Compound  Space group  experimental value  Functional  Remark  Formation energy from the elements [eV/atom]
YTaO4  P21  YTaO4 (M' monoclinic, P2/c): formation enthalpy = -2067 kJ/mol (powder, 298 K, oxide melt solution calorimetry with literature oxide enthalpies)  SevenNet-0+D3(BJ) (machine-learned potential)  -  -3.3
Zr3TiS8  P-43m  -  LAK  -  -1.5
PdSe  R3̄m  -  HSE06 hybrid DFT  doubtful: it includes the strain energy of another functional's geometry  -0.3
CuPt₅  P4/mmm  -  DFT-LDA  doubtful: it includes the strain energy of another functional's geometry  0.0
Cu₄CaAs₂  P4₂/mnm  -  PET-MAD-S 1.6 (machine-learned potential)  -  -0.4
Pb4Sn2SeTe5  P3m1  -  r2SCAN meta-GGA  doubtful: it includes the strain energy of another functional's geometry  -0.4
Mg₄KSb₃  R3̄m  -  r2SCAN meta-GGA  -  -0.6
GaAlNi₂Ca  I4̄m2  -  HSE06 hybrid DFT  doubtful: it includes the strain energy of another functional's geometry  -0.4
Y₂CaBaO₈  Cm  -  r2SCAN meta-GGA  -  -2.5
Tl₂TeCl₄Br₂  I4/mmm  -  LAK  -  -1.0
CH4N2Te  P21/c  -  HSE06+D3(BJ)  -  -0.1
InZnBi  Cm  -  PET-OMAD-S (machine-learned potential)  -  0.1
AlCu₄Mg₃  I4/mmm  -  DFT (PBEsol)  -  -0.1
NbMo₂WSe₈  P3m1  -  vdW-DF2  -  -0.6
In₃Sc₅  P4/mmm  -  DFT (PBEsol)  -  -0.4
BiGaO  R3̄m  -  r2SCAN+rVV10  -  -0.8